Compound, Space group, System, Theory, Remark, Result, experimental value
CaPd2Si2, I4/mmm, -, LAK, -, density of states within about 0.2 eV of the Fermi level 0.493 states/eV per atom, -
B1 yttrium monoselenide, -, -, SCAN, -, density of states within about 0.2 eV of the Fermi level 0.483 states/eV per atom; mean Fermi velocity 8.772 10⁵ m/s, -
CuWAl6, P4/mmm, on the lattice of TiWAl6, GGA-PBEsol, -, density of states within about 0.2 eV of the Fermi level 0.558 states/eV per atom, -
cubic MgSc, No. 221, on the lattice of MgAg, GGA-PBE, -, density of states within about 0.2 eV of the Fermi level 1.120 states/eV per atom; mean Fermi velocity 3.051 10⁵ m/s, -
RuNiAl2, P4/mmm, -, GGA-PBEsol, -, density of states within about 0.2 eV of the Fermi level 0.355 states/eV per atom; mean Fermi velocity 5.287 10⁵ m/s; shear modulus (Hill average) 108.8 GPa; Young's modulus (Hill average) 274.5 GPa; elastic constant C11 303.4 GPa; elastic constant C12 139.9 GPa, -
ZrTaCu2, P-6m2, -, r²SCAN+SOC, -, density of states within about 0.2 eV of the Fermi level 0.585 states/eV per atom, -
Os, P63/mmc, -, optB86b-vdW, -, "density of states within about 0.2 eV of the Fermi level 0.612 states/eV per atom; mean Fermi velocity 7.804 10⁵ m/s; Drude plasma energy (mean over directions) 8.454 eV; Drude plasma energy (in the basal plane) 7.954 eV; Drude plasma energy (along c) 9.375 eV; resistivity times mean free path, ρλ (mean over directions) 5.519 10⁻¹⁶ Ω m²", -
Ir2P, Fm-3m, -, r²SCAN, -, "density of states within about 0.2 eV of the Fermi level 0.262 states/eV per atom; mean Fermi velocity 11.20 10⁵ m/s; Drude plasma energy (mean over directions) 7.934 eV; resistivity times mean free path, ρλ (mean over directions) 9.211 10⁻¹⁶ Ω m²", -
cubic TiSi (titanium monosilicide), No. 225, -, GGA-PBE, -, "density of states within about 0.2 eV of the Fermi level 0.301 states/eV per atom; mean Fermi velocity 3.412 10⁵ m/s; Drude plasma energy (mean over directions) 2.287 eV; resistivity times mean free path, ρλ (mean over directions) 36.22 10⁻¹⁶ Ω m²", -
tetragonal RhCuAl4, No. 97, -, optB88-vdW, doubtful, density of states within about 0.2 eV of the Fermi level 0.396 states/eV per atom, -
tetragonal TaRu2Al, No. 123, -, DFT-LDA, -, density of states within about 0.2 eV of the Fermi level 0.222 states/eV per atom; mean Fermi velocity 4.941 10⁵ m/s, -
NaTl-type LiZn, -, -, GGA-PBE, -, "density of states within about 0.2 eV of the Fermi level 0.300 states/eV per atom; mean Fermi velocity 10.30 10⁵ m/s; Drude plasma energy (mean over directions) 8.014 eV; resistivity times mean free path, ρλ (mean over directions) 8.334 10⁻¹⁶ Ω m²", -
Pt2Al3, P-3m1, at 5 GPa, GGA-PBEsol, -, "density of states within about 0.2 eV of the Fermi level 0.173 states/eV per atom; Drude plasma energy (mean over directions) 5.512 eV; Drude plasma energy (in the basal plane) 6.012 eV; Drude plasma energy (along c) 4.342 eV; resistivity times mean free path, ρλ (mean over directions) 16.78 10⁻¹⁶ Ω m²; resistivity times mean free path, ρλ (in the basal plane) 14.09 10⁻¹⁶ Ω m²", -
Ti2AlC MAX phase, P63/mmc, +1% biaxial strain in the (0001) plane, r²SCAN, -, "density of states within about 0.2 eV of the Fermi level 0.318 states/eV per atom; energy relative to the unstrained cell 3.055 meV/atom; mean in-plane stress, positive in tension 3.502 GPa", -
hexagonal AlRu, No. 194, -, vdW-DF-cx, -, density of states within about 0.2 eV of the Fermi level 0.568 states/eV per atom; mean Fermi velocity 5.637 10⁵ m/s, -
L12 ScAl3, Pm-3m, -, GGA-PBEsol, -, density of states within about 0.2 eV of the Fermi level 0.326 states/eV per atom; shear modulus (Hill average) 73.52 GPa; Young's modulus (Hill average) 174.0 GPa; elastic constant C11 185.3 GPa; elastic constant C12 44.66 GPa; elastic constant C44 75.73 GPa, "shear modulus = 68.4 GPa (polycrystal, ultrasonic pulse echo), Young's modulus = 164.2 GPa (polycrystal, ultrasonic pulse echo)"
cubic Zn2Pb, No. 225, -, WC, -, density of states within about 0.2 eV of the Fermi level 0.266 states/eV per atom; mean Fermi velocity 10.77 10⁵ m/s; elastic constant C11 35.68 GPa; elastic constant C12 54.28 GPa; elastic constant C44 -66.79 GPa, -
C15 CaIr2, Fd-3m, -, vdW-DF2, -, density of states within about 0.2 eV of the Fermi level 1.072 states/eV per atom, -
TaW2Mo, Pmmm, -, GGA-PBE, -, density of states within about 0.2 eV of the Fermi level 0.406 states/eV per atom; mean Fermi velocity 7.400 10⁵ m/s, -
trigonal CaSi2Ge2, No. 164, -, GGA-PBE, -, density of states within about 0.2 eV of the Fermi level 0.260 states/eV per atom, -
In2GaP3, P-3m1, -, RPBE+D3, -, density of states within about 0.2 eV of the Fermi level 0.516 states/eV per atom, -
tetragonal PtZn, No. 123, on the lattice of NiZn, LDA (VWN), -, density of states within about 0.2 eV of the Fermi level 0.175 states/eV per atom; mean Fermi velocity 13.07 10⁵ m/s, -
hexagonal Ti2AlB, No. 194, on the lattice of Ti2AlC, GGA-PBE, -, density of states within about 0.2 eV of the Fermi level 0.745 states/eV per atom, -
rhombohedral antimony, -, at 0.5 GPa, r²SCAN, doubtful, density of states within about 0.2 eV of the Fermi level 0.089 states/eV per atom, -
Hf3ZrN4, Pm-3m, -, r²SCAN, -, density of states within about 0.2 eV of the Fermi level 0.306 states/eV per atom, -
SiRuGe, P4/nmm, -, r²SCAN, -, density of states within about 0.2 eV of the Fermi level 0.273 states/eV per atom; shear modulus (Hill average) 89.88 GPa; Young's modulus (Hill average) 228.1 GPa; elastic constant C11 263.2 GPa; elastic constant C12 127.6 GPa; elastic constant C13 85.05 GPa, -
cubic Lu3InC, No. 221, -, GGA-PBEsol, -, density of states within about 0.2 eV of the Fermi level 0.140 states/eV per atom; shear modulus (Hill average) 78.91 GPa; Young's modulus (Hill average) 185.1 GPa; elastic constant C11 210.8 GPa; elastic constant C12 35.85 GPa; elastic constant C44 73.67 GPa, -
AlB2-type lutetium diboride, No. 191, -, GGA-PBEsol, -, density of states within about 0.2 eV of the Fermi level 0.290 states/eV per atom; mean Fermi velocity 6.879 10⁵ m/s; shear modulus (Hill average) 185.0 GPa; Young's modulus (Hill average) 417.8 GPa; elastic constant C11 451.4 GPa; elastic constant C12 49.43 GPa, -
γ-titanium aluminide, -, at 2 GPa, GGA-PBE, -, density of states within about 0.2 eV of the Fermi level 0.900 states/eV per atom; mean Fermi velocity 3.714 10⁵ m/s, -
tetragonal Zr2HfCN2, No. 139, -, DFT-LDA, -, density of states within about 0.2 eV of the Fermi level 0.253 states/eV per atom, -
tetragonal IrO2 (iridium dioxide), No. 136, at 3 GPa, GGA-PBEsol, -, "density of states within about 0.2 eV of the Fermi level 0.466 states/eV per atom; Drude plasma energy (mean over directions) 3.973 eV; Drude plasma energy (in the basal plane) 4.287 eV; Drude plasma energy (along c) 3.255 eV; resistivity times mean free path, ρλ (mean over directions) 11.88 10⁻¹⁶ Ω m²; resistivity times mean free path, ρλ (in the basal plane) 10.63 10⁻¹⁶ Ω m²", -
α-chromium metal, -, -, DFT-LDA, -, density of states within about 0.2 eV of the Fermi level 0.685 states/eV per atom; mean Fermi velocity 5.542 10⁵ m/s; shear modulus (Hill average) 134.3 GPa; Young's modulus (Hill average) 350.7 GPa; elastic constant C11 561.0 GPa; elastic constant C12 170.2 GPa, "shear modulus = 116 GPa, Young's modulus = 279 GPa (300 K, bulk), C11 = 350 GPa (single crystal, 300 K), C12 = 66 GPa (single crystal)"